{"compound": "Ca3LaGe8", "space_group": "P-4m2, no. 115", "system": "+0.5% equibiaxial strain in (100)", "method": "PET-OMAD-S (machine-learned potential)", "volume [Å³/atom]": 23.0}
{"compound": "Li2PdH4", "space_group": "I4/mmm, no. 139", "method": "PBEsol", "volume [Å³/atom]": 9.2}
{"compound": "Gd2Fe2CoSi9", "space_group": "Cmcm", "method": "PBE+U", "volume [Å³/atom]": 14.5}
{"compound": "Ti (titanium)", "space_group": "Fm-3m, no. 225", "experiment": "Ti (P63/mmc): volume = 17.66 Å³/atom (diffraction)", "method": "PET-OMat-S (machine-learned potential)", "volume [Å³/atom]": 17.2}
{"compound": "NbSiC2", "space_group": "P3m1, no. 156", "system": "-0.8% equibiaxial strain in (0001)", "method": "PBE", "volume [Å³/atom]": 12.3}
{"compound": "AgBiCl4", "space_group": "C2/m, no. 12", "method": "SevenNet-l3i5+D3(BJ) (machine-learned potential)", "volume [Å³/atom]": 27.4}
{"compound": "Ag5In3Sb4", "space_group": "Pmm2", "system": "+1.6% biaxial strain in the (001) plane", "method": "MACE-MPA-0 (machine-learned potential)", "volume [Å³/atom]": 24.5}
{"compound": "Mg2ZrSnO6", "space_group": "Fm-3m, no. 225", "method": "rSCAN", "volume [Å³/atom]": 13.1}